Calculated properties

r²SCAN run on RbCsI2O6 (space group Pm) finished: mean atomic volume = 19.7 Å3/atom
MACE-MPA-0+D3(BJ) (machine-learned potential) run on ZnScGaSeS2Te (space group P1) finished: mean atomic volume = 25.3 Å3/atom
SevenNet-0 (machine-learned potential) run on Ba3Sc2Cu2O5Te2 (space group I4/mmm) finished: mean atomic volume = 19.3 Å3/atom
OFR2 run on antiperovskite Ti3AlN finished: mean atomic volume = 13.8 Å3/atom
r²SCAN+rVV10 run on half-Heusler ZnNiSb finished: mean atomic volume = 16.7 Å3/atom
vdW-DF-C09 run on MnP-type PtSi, +2% uniaxial strain along [001] finished: mean atomic volume = 15.3 Å3/atom; vs measured: unstrained PtSi (Pnma): volume 14.79 Å³/atom (diffraction)
PET-MAD-S 1.6+D3(BJ) (machine-learned potential) run on tetragonal PbTiO3 (space group P4mm), -1% biaxial strain in the (110) plane (remark: doubtful: it relaxed to a cell whose proportions differ from the given one's by over 8%) finished: mean atomic volume = 12.4 Å3/atom; vs measured: unstrained PbTiO3 (P4mm): volume 12.67 Å³/atom (158 K, diffraction)
HSE run on Ca3Lu4O9 (calcium lutetium oxide) (space group R32) finished: mean atomic volume = 14.5 Å3/atom
PET-OMat-S (machine-learned potential) run on MgGeAs2 (space group Pna2_1) finished: mean atomic volume = 25.6 Å3/atom
PET-OMat-S (machine-learned potential) run on CuCoS2 (copper cobalt sulfide) (space group P2_1/m) finished: mean atomic volume = 16.1 Å3/atom
r²SCAN run on intermetallic SrPdCu4 (space group P-6m2) finished: mean atomic volume = 16.2 Å3/atom
HSE run on Si7Ge9 (space group P3m1), +2.4% uniaxial strain along [0001] finished: mean atomic volume = 22.0 Å3/atom